Calculated properties

## TaC (Fm-3m), on the lattice of VC
MACE-MPA-0 (machine-learned potential) results
vL (polycrystal): 8.281 km s⁻¹
polycrystalline transverse sound velocity: 4.713 km s⁻¹
θD^el: 750.2 K
experiment: unstrained TaC (rock salt, Fm-3m): Debye temperature 590 K (powder, calorimetric, specific heat)

## YAlN2 (R-3m)
PW91 results
remark: without LO-TO splitting
highest-frequency Γ mode without LO–TO splitting: 612 1/cm

## baddeleyite-type TaNO, -0.75% uniaxial strain along [100]
PET-MAD-S 1.6 (machine-learned potential) results
E_strain: 0.664 meV/atom
uniaxial stress (+ tensile, − compressive): -2.617 GPa

## LiInCl4 (R-3m), at 6 GPa
PET-OMAD-S (machine-learned potential) results
lowest optical phonon frequency at Γ (imaginary shown as negative): -102.4 1/cm

## MgV2O6 (C2/m), at 8 GPa
vdW-DF results
theoretical minimum direct energy gap: 2.463 eV

## ZnSiO3 (C2/m)
DFT (PBE) results
mean bond length between the Si site and its 6 nearest neighbours: 1.838 angstrom

## SiGe5N8 (Cc), -0.8% biaxial strain in the (001) plane
PET-OMat-S (machine-learned potential) results
E_strain: 1.802 meV/atom
avg. in-plane stress (+ = tension): -2.902 GPa

## Zn2Ge2AsP3 (C2), at 6 GPa
HSE06@PBE results
theoretical minimum direct energy gap: 1.835 eV

## Ge2ZrSnO6 (R3m)
DFT (PBEsol) results
V/N: 13.9 Å3/atom

## InGe2SbS5, two-dimensional (2D) nanosheet
DFT (PBEsol) results
CBM effective mass: 0.22 m0

## InGa2AlP4 (P-4m2), +4.5% uniaxial strain along [001]
PET-OMat-S (machine-learned potential) results
E_strain: 11.56 meV/atom
uniaxial stress (+ tensile, − compressive): 3.874 GPa

## Al4As3Sb (Cm), +1% biaxial strain in the (010) plane
DFT (PBE) results
hole conductivity effective mass (directional harmonic mean): 0.206 m0
E_strain: 1.985 meV/atom
avg. in-plane stress (+ = tension): 1.286 GPa

## Pb2ZrSnO6 (R3m), -0.8% biaxial strain in the (0001) plane
DFT (PBE) results
theoretical minimum direct energy gap: 3.021 eV

## VMo2S6, two-dimensional (2D) nanosheet, on the lattice of VSn2S6
DFT (PBEsol) results
D(E) averaged from about 0.2 eV below to about 0.2 eV above EF: 0.631 states/eV per atom
spin polarization P close to the Fermi level: 34.12 %
maximum site-projected spin moment: 1.127 μ_B

## ZrTi2W3N6 (P3m1)
r2SCAN meta-GGA results
V/N: 10.3 Å3/atom

## NaAgO2 (C2/m), +1.5% shear strain between [010] and [100]
PET-OMat-S (machine-learned potential) results
lowest optical phonon frequency at Γ (imaginary shown as negative): 117.3 1/cm